Compound	Symmetry	System	Functional	Remark	Result	lab value
AlB2	P6/mmm	+2.4% strain along the [11-20] axis, no transverse cell relaxation	DFT-HSE06	doubtful; without LO-TO splitting	maximum zone-center phonon frequency (no LO-TO splitting) 997 cm⁻¹	unstrained AlB2 (hexagonal AlB2-type, P6/mmm): highest zone-centre phonon = 980 cm⁻¹ (Raman scattering)
K4InBr5	I4/m	-	GAM	-	hole effective mass (harmonic mean over directions) 0.787 m_0	-
LiNaO4Rb2Zn2	Cm	-	DFT-r2SCAN	-	maximum phonon frequency at Γ (simulation cell) 608.2 cm⁻¹; ΔE_mix vs. C2/m RbLiZnO2 and C2/m RbNaZnO2 16.44 meV/atom	-
wurtzite BeTe	P63mc	at 1 GPa	PET-OMat-S (machine-learned potential)	-	cell volume per atom 22 Å³/atom	-
Ba3BiO	Pm-3m	-	DFT-r2SCAN	-	DOS near EF (about ±0.2 eV) 0.522 states/eV per atom; isotropic shear modulus μ (Hill approximation) 23.22 GPa; VRH Young's modulus 58.54 GPa; C11 72.64 GPa; C12 24.86 GPa; C44 22.78 GPa	-
Ge7Si	P-43m	-	DFT-HSE06	-	calculated energy gap 0.9 eV	-
CO2	Pnma	under 1 GPa	HSE06+D3	-	cell volume per atom 14 Å³/atom	CO2 (Pa-3) at ambient pressure: volume = 14.82 Å³/atom (150 K, diffraction)
SnBrI3	P21	at 2 GPa	PET-OMAD-S+D3(BJ) (machine-learned potential)	-	cell volume per atom 34 Å³/atom	-
Ga3InN4	Cm	-	DFT-PBEsol	-	polycrystalline P-wave velocity 6.695 km s⁻¹; vt (polycrystal) 3.701 km s⁻¹; Debye temperature derived from elastic moduli 531.1 K	-
AsCaCdH	P63mc	+1% uniaxial strain parallel to [11-20]	r2SCAN+D3(BJ)	-	cell volume per atom 20 Å³/atom	-
Cd4MgSeTe4	Imm2	-	DFT-r2SCAN	-	cell volume per atom 34 Å³/atom	-
Ag2F6Zr	P-31m	-	DFT-r2SCAN	-	ΔEf -2.8 eV atom⁻¹	-
NbSi2Ti	Immm	-	OFR2	doubtful: it includes the strain energy of another functional's geometry	ΔEf -0.4 eV atom⁻¹	-
SSe3Sr4	R-3m	-	rev-vdW-DF2	-	calculated energy gap 2.1 eV	-
BrF3PdRb2	Amm2	-	PET-MAD-S 1.6+D3(BJ) (machine-learned potential)	-	isotropic shear modulus μ (Hill approximation) 13.05 GPa; VRH Young's modulus 33.85 GPa; Poisson's ratio (Voigt–Reuss–Hill average) 0.297; polycrystalline P-wave velocity 3.159 km s⁻¹; vt (polycrystal) 1.698 km s⁻¹; Debye temperature derived from elastic moduli 202.3 K	-
MgTa2O6	Imm2	-	MACE-MPA-0 (machine-learned potential)	-	isotropic shear modulus μ (Hill approximation) 88.90 GPa; VRH Young's modulus 226.3 GPa; Poisson's ratio (Voigt–Reuss–Hill average) 0.273; polycrystalline P-wave velocity 6.315 km s⁻¹; vt (polycrystal) 3.530 km s⁻¹; Debye temperature derived from elastic moduli 504.5 K	-
GeS2	I-42d	under 4 GPa	DFT-r2SCAN	-	lowest ω_opt(Γ) (< 0 if imaginary) 117.0 cm⁻¹; lattice thermal conductivity (κxx + κyy + κzz)/3 at room temperature 7.102 W m⁻¹ K⁻¹; lattice thermal conductivity κ⊥ (normal to c) at room temperature 5.554 W m⁻¹ K⁻¹; phonon thermal conductivity along the c-axis at room temperature 10.20 W m⁻¹ K⁻¹; isotopically pure lattice thermal conductivity κ_pure at room temperature, averaged over x, y and z 7.367 W m⁻¹ K⁻¹	-
CaMgO6Sn2	Imm2	-	MGGAC	doubtful	hole effective mass (harmonic mean over directions) 1.859 m_0	-
Ag3Al4CuTa4	P2/m	-	MACE-MPA-0 (machine-learned potential)	-	incompressibility 163 GPa	-
AsO3Y	R3m	-	DFT (LDA)	-	cell volume per atom 16 Å³/atom	-
CrAlH6	R-3	-	DFT-HSE06	-	ρ 2.082 g cm⁻³; ⟨dNN⟩ 1.711 Å; cell parameter a 4.463 Å; c-axis lattice parameter 11.80 Å; average of the 2 shortest interatomic distances from the H site 1.713 Å	-
Mo2STe3	P-3m1	biaxially strained by -3% in the (0001) plane, cell otherwise fixed	BEEF-vdW	-	lowest ω_opt(Γ) (< 0 if imaginary) 14.31 cm⁻¹	-
GaMgRu	Cmcm	-	HSEsol	-	cell volume per atom 15 Å³/atom	-
CuSc2Si2	P4/mbm	-	DFT-r2SCAN	-	ΔEf -0.7 eV atom⁻¹	-